First-principles data

- HfO2 (hafnium oxide) (Pca2_1, no. 29), (0 1 0) surface plane, 15.2-Å-thick slab: HSE06@PBE ionization energy 8.25 eV
- B4N3P (R-3m, no. 166), two-dimensional crystal, 3-layer stack: r2SCAN (remark: doubtful) ionization energy 5.96 eV
- 3R-molybdenum disulfide (R3m, no. 160), two-dimensional crystal, 3-layer stack: optB86b-vdW (remark: doubtful) ionization energy 5.49 eV; vs experiment: MoS2 (2H monolayer, P63/mmc): ionisation energy = 6.02 eV (monolayer, UPS)
- Mo2WS4Se2, two-dimensional crystal: HSE06 ionization energy 6.01 eV
- PbS (lead sulfide), film, in (110) orientation,, approximately 8 Å thick: LDA ionization energy 4.89 eV
- ZrSeS, two-dimensional crystal: PBE ionization energy 5.75 eV
- Zn2SSe(11-20) slab (R3m, no. 160), 7.9-Å-thick slab: WC ionization energy 5.95 eV
- MoW2S5Se, neutral vacancy on the S sublattice (site 3 of 5) in a sheet, 27-atom simulation cell: PBE (remark: doubtful) ionization energy 5.65 eV
- SiGe(1 0 0) slab (Imm2, no. 44), slab thickness 3.9 Å, H-passivated: PBEsol ionization energy 4.98 eV
- SnGeH, two-dimensional crystal, Br substituted for the outermost H atoms: PBEsol (remark: doubtful: the k-points may have missed a band edge, or a crossing of bands) ionization energy 5.87 eV
- ruthenium arsenide RuAs4 (P2_1/c, no. 14), (0 1 0) surface plane, 10.2-Å-thick slab: r2SCAN ionization energy 4.95 eV
- Ga2SeS, two-dimensional crystal: LDA (remark: doubtful) ionization energy 6.12 eV
- Bi2SSeTe (R3m, no. 160), two-dimensional crystal, 2-layer stack: PBEsol+D3(BJ) (remark: doubtful) ionization energy 5.23 eV
- ZnSnSb2 (I-42d), (110) surface, 8.9 Å film: PBEsol ionization energy 4.52 eV
- zinc cadmium mercury telluride Zn2CdHg3Te6 (Cm, no. 8), (0 1 0) surface plane, 6.7-Å-thick slab: PBEsol ionization energy 5.38 eV
- AlN (aluminum nitride), neutral vacancy on the N sublattice in a sheet, 32-atom simulation cell: PBEsol ionization energy 2.88 eV